Task: estimate the r2SCAN meta-GGA result for BAlN₂ in Pca2₁ (-3% biaxial strain in the (001) plane).
Answer: volume per atom 7.6 A^3/atom

Task: estimate the SevenNet-l3i5 (machine-learned potential) result for A15 V₃Pt in Pm-3n (at 4.5 GPa).
Answer: volume per atom 13.7 A^3/atom
In the lab, V3Pt (Pm-3n) at ambient pressure shows a volume of 13.89 Å³/atom (diffraction).

Q: What does GGA-PBEsol give for Ge₃SiC₂ in P1 (at 5 GPa)?
A: The volume per atom is 14.2 A^3/atom.

Task: estimate the MACE-MPA-0 (machine-learned potential) result for Mn₂Pt₃ in I4/mmm (remark: not the ground state).
Answer: volume per atom 15.1 A^3/atom

Task: estimate the r²SCAN+D3(BJ) result for Ga₇AlS₈ in P3m1 (+1% biaxial strain in the (0001) plane).
Answer: volume per atom 21.9 A^3/atom

Q: What does PET-MAD-S 1.6 (machine-learned potential) give for Ag6ZnGa in P4/mmm?
A: The volume per atom is 16.8 A^3/atom.

Task: estimate the r2SCAN meta-GGA result for Co₆In₂SnSb in P-6m2.
Answer: volume per atom 15.9 A^3/atom

Q: What does GGA-PBEsol give for AgSn₂Se₃ in Immm (-1% biaxial strain in the (001) plane)?
A: The volume per atom is 23.4 A^3/atom.

Q: What does r2SCAN meta-GGA give for Y₃O₂ in R-3m?
A: The volume per atom is 18.0 A^3/atom.

Task: estimate the DFT-LDA result for SrRh₂Se₆ in P-31m.
Answer: volume per atom 22.3 A^3/atom

Q: What does PET-OMat-S (machine-learned potential) give for Ta4Nb3 in I4/mmm?
A: The volume per atom is 18.3 A^3/atom.

Q: What does r2SCAN meta-GGA give for Ir₇Ga in Fm-3m?
A: The volume per atom is 14.2 A^3/atom.

Task: estimate the DFT-LDA result for PuRh₃ in Pm-3m.
Answer: volume per atom 14.9 A^3/atom
When it is measured, the volume is 16.51 Å³/atom (diffraction).

Q: What does r²SCAN+D3(BJ) give for alpha-O in C2/m (-1% uniaxial strain along [010]) (remark: doubtful: two programs disagree under rVV10)?
A: The volume per atom is 17.7 A^3/atom.

Q: What does HSE06 hybrid DFT give for V₂FeNi₃ in P4/mmm?
A: The volume per atom is 11.6 A^3/atom.

Task: estimate the GGA-PBEsol result for HfZr₂Ru₄Ge₄ in Immm.
Answer: volume per atom 16.2 A^3/atom